[DFT (r2SCAN)] MnIr5 (space group P2/m, No. 10): calculated electronic band gap = 0.0 eV
[optB86b-vdW] Ge2Te3 (space group P-31m, No. 162): net spin moment = 0.0 μB/atom
[DFT (r2SCAN)] CuTi15S32 (space group Cm, No. 8): ΔEf = -1.4 eV per atom
[DFT (r2SCAN)] (10-11)-oriented LaRh3Ga2 surface (space group P6/mmm, No. 191): surface formation energy = 1.7 J/m²
[DFT (r2SCAN)] (211)-oriented LiZrCu4 surface (space group F-43m, No. 216): surface formation energy = 1.6 J/m²
[DFT (r2SCAN)] Ca2NiRh3 (space group R-3m, No. 166): net spin moment = 0.0 μB/atom
[r2SCAN+rVV10] (111)-oriented CeZrIn6 surface (space group P4/mmm, No. 123): surface formation energy = 1.0 J/m²
[DFT (r2SCAN)] Zn2Te3O8 (space group C2/c): volume per atom = 15 A^3/atom; vs observed: volume 14.82 Å³/atom (diffraction)
[DFT (r2SCAN)] SmMgIn (space group P-62m, No. 189): shear modulus μ = 42 GPa, E-modulus = 100 GPa
[DFT (r2SCAN)] (010)-oriented K2Hf2O5 surface (space group Pnna, No. 52): surface formation energy = 0.9 J/m²
[DFT (r2SCAN)] FeSi26C27 (space group F-43m, No. 216): ΔEf = -0.2 eV per atom
[DFT (r2SCAN)] CaB5O7F3 (space group Cmc2_1, No. 36): ΔEf = -2.9 eV per atom
[hybrid DFT (HSE06)] SrTa2O6 (space group Pnma): minimum vertical separation between the two lowest conduction bands near the CBM (HSE06, up to 5 eV) = 0.17 eV
[DFT (r2SCAN)] KCuO2 (space group Cmcm, No. 63), neutral O vacancy (V_O): ΔM_tot per vacancy = 0.00 Bohr magnetons
[DFT (r2SCAN)] Sm(IO3)3 (space group P21/c), (011) surface: surface formation energy = 0.4 J/m²
[r2SCAN+rVV10] ordered Mg0.25Zn0.75Te (space group P-4m2, No. 115): volume per atom = 29 A^3/atom